* CaIrO3-type gallium oxide (Cmcm, orthorhombic): r2SCAN electron effective mass m* 0.22 mₑ [observed: Ga2O3 (β, C2/m): electron mass 0.28 m_e (single crystal, approximate)]
* LaPt5As (P4/mmm, tetragonal): r2SCAN electronic DOS in a window of about ±0.2 eV centered on the Fermi energy 0.369 states/eV per atom
* Zr3V (Cmcm, orthorhombic): PET-OMat-S (machine-learned potential) E_form 0.11 eV atom⁻¹
* CsAgC2 (P4_2/mmc, tetragonal): DD-PBE0 calculated lowest direct band-gap energy E_dir 4.387 eV
* Mn4FePtCo4 (P4mm): r2SCAN magnetic moment 2.09 Bohr magnetons per atom
* vanadium monoxide (P4/nmm, tetragonal): PET-OMat-S (machine-learned potential) (remark: doubtful: it relaxed to a cell whose proportions differ from the given one's by over 8%) cell volume per atom 10.8 Å^3/atom [observed: VO (Fm-3m): volume 8.74 Å³/atom (diffraction)]
* C9H11NO3 (P1, triclinic), at 1 gigapascals: rVV10 a 4.612 Å, unit-cell edge length b 6.491 Å, unit-cell edge length c 7.003 Å, density 1.481 g cm⁻³, mean nearest-neighbor separation 1.135 Å, smallest first-neighbour distance of nitrogen 1.030 Å [observed: C9H11NO3 (P1): a = 4.801, b = 6.552, c = 7.505 Å (single crystal, 173 K, single-crystal X-ray diffraction, on the paper's own axes)]
* VRhAuZn (I-4m2, tetragonal): BEEF-vdW cell volume per atom 15.0 Å^3/atom
* Pb2Mg2SSe3 (P4mm), +3% biaxial strain in the (110) plane: HSE06 out-of-plane strain ε_⊥ for the (110) orientation -0.665 %
* CuInSn (P4mm, tetragonal), at 4 gigapascals: r2SCAN electronic DOS in a window of about ±0.2 eV centered on the Fermi energy 0.371 states/eV per atom
* In4SnSb2Se (I-42m): vdW-DF-C09 (remark: without LO-TO splitting) highest-frequency Γ mode without LO–TO splitting 189 cm⁻¹
* Ni5Al6 (Immm, orthorhombic): LDA cell volume per atom 12.1 Å^3/atom